{"formula": "CoSi2", "sg": "R-3m", "case": "Pt substituting for Co, under -1% of biaxial strain in the (111) plane, 1 in 8", "xc": "SCAN", "remark": "doubtful: it includes the strain energy of another functional's geometry", "substitution energy [eV]": -0.54}
{"formula": "(110) Mo4Ta surface", "sg": "I4/m", "case": "14.9 Å film", "xc": "rev-vdW-DF2", "vacuum work function [eV]": 4.06}
{"formula": "Cd2Sn3O8", "sg": "C2/m", "case": "(100) surface, 10.6 Å film", "xc": "r2SCAN meta-GGA", "γ_surf [J m⁻²]": 0.63}
{"formula": "HfZrV2S8", "case": "sheet", "xc": "PW91", "net magnetization [μ_B/atom]": 0.17}
{"formula": "GaTlSeTe", "sg": "P-3m1", "case": "nanosheet, 3 layers", "xc": "PBE+D3", "DOS near E_F (about ±0.2 eV) [states/eV per atom]": 0.124}
{"formula": "antifluorite Mg2Ge", "case": "neutral Vac_Mg center, 24-atom cell, Ge-rich", "xc": "WC", "remark": "doubtful", "defect formation energy [eV]": 1.34}
{"formula": "α-MgCl2", "sg": "R-3m", "case": "nanosheet, 3 layers", "xc": "WC", "m_e* [m_0]": 0.36}
{"formula": "PdSi", "sg": "P213", "xc": "PW91", "remark": "doubtful: it includes the strain energy of another functional's geometry", "E_form [eV/atom]": -0.34, "experiment": "PdSi (Pnma): formation enthalpy = -57.8 kJ/mol"}
{"formula": "ScLa2AlO6", "sg": "R-3", "xc": "DFT-LDA", "density [g/cc]": 6.372, "mean nearest-neighbour (NN) spacing [Å]": 2.008, "a-axis length [Å]": 5.513, "length of lattice vector c [Å]": 13.24, "mean interatomic distance between lanthanum and its 6 nearest neighbouring atoms [Å]": 2.548}
{"formula": "Bi2O2Te", "sg": "Fmmm", "xc": "PBE+D3", "mean atomic volume [Å³/atom]": 20.9}
{"formula": "ReMoW2S8", "case": "sheet", "xc": "DFT (PBEsol)", "a-axis length [Å]": 6.244, "lattice constant b [Å]": 10.90, "thickness t measured between outermost atomic centres [Å]": 3.285}
{"formula": "(001) Si-II surface", "case": "4.0 Å film", "xc": "DFT (PBEsol)", "DOS near E_F (about ±0.4 eV) [states/eV per atom]": 0.440}
{"formula": "SnO", "case": "F_O center in a sheet, 5.56% F", "xc": "DFT-LDA", "DOS near E_F (about ±0.4 eV) [states/eV per atom]": 0.160}
{"formula": "Ni3Ti-type Pd3Hf", "xc": "DFT (PBEsol)", "E_form [eV/atom]": -0.90, "experiment": "formation enthalpy = -0.917 eV per atom"}
{"formula": "(001) rock-salt NaBr surface", "case": "11.8 Å film", "xc": "HSE06@PBE", "calculated energy band gap [eV]": 5.39, "experiment": "bulk NaBr (rock-salt, Fm-3m): band gap = 7.5 eV (approximate)"}
{"formula": "(010) WTa surface", "sg": "P2/m", "case": "15.9 Å film", "xc": "r2SCAN meta-GGA", "vacuum work function [eV]": 4.81}